Calculated properties

## GeRhTe3 [#148], 2D slab, 2-layer stack
HSE06+D3 results
calculated E_g^dir: 1.490 eV

## CdHg2Zn2Se5(010) surface [#44], t_film = 4.2 Å
HISS results
calculated E_g^dir: 2.495 eV

## ZrSnS4 [#12]
r2SCAN+rVV10 results
calculated E_g^dir: 1.520 eV

## La2GeI2 [#166]
HSE06+D3 results
calculated E_g^dir: 0.818 eV
orientationally averaged effective hole mass (harmonic average): 0.727 m_e

## KAgC2(110) surface [#123], t_film = 6.0 Å
DFT-HSE06 results
calculated E_g^dir: 3.964 eV

## La2YCu3O6 [#12]
DFT (LDA) results
calculated E_g^dir: 2.569 eV

## Sn3S4Se2 [#146], 2D slab, 1L
GW (G₀W₀@r2SCAN) results
calculated E_g^dir: 3.264 eV

## In5Cl3I2(010) surface [#12], t_film = 9.5 Å
DFT-r2SCAN results
calculated E_g^dir: 2.384 eV

## CaTiF6, slab model of the (001) surface, ~8 Å thick, outermost F replaced by Cl
DFT-PBEsol results
calculated E_g^dir: 3.365 eV

## PbCd2STe2(11-20) surface [#156], t_film = 9.3 Å
TASK results
calculated E_g^dir: 2.806 eV

## Sn2GeSi2(001) surface [#12], 11.5 Å thick hydrogen-passivated film
DFT (LDA) results
calculated E_g^dir: 0.433 eV

## MgHgSe2 [I-42d], (110) surface, 4.2 Å film
HSE12 results
calculated E_g^dir: 3.111 eV

## ilmenite-type MgGeO3 [R-3], (10-11) surface, 16.4 Å film
DFT-HSE06 results
calculated E_g^dir: 4.351 eV
experimental value: bulk MgGeO3 (Pbca): optical gap = 5.68 eV (polycrystal, 295 K, diffuse reflectance)

## monoclinic ZrO2 [#14]
DFT (LDA) results
calculated E_g^dir: 3.658 eV
experimental value: smallest direct gap = 5.3 eV (monoclinic, electron energy loss spectroscopy)

## BaMgO2(010) surface [#62], t_film = 6.9 Å
DFT-PBEsol results
remark: doubtful: the cells may differ in a second way, such as a distortion that only some of them made, so their differences needn't come from the stated change
calculated E_g^dir: 2.285 eV

## SnGeSeTe(11-20) surface [#160], t_film = 4.2 Å
HSE06@PBE results
calculated E_g^dir: 1.813 eV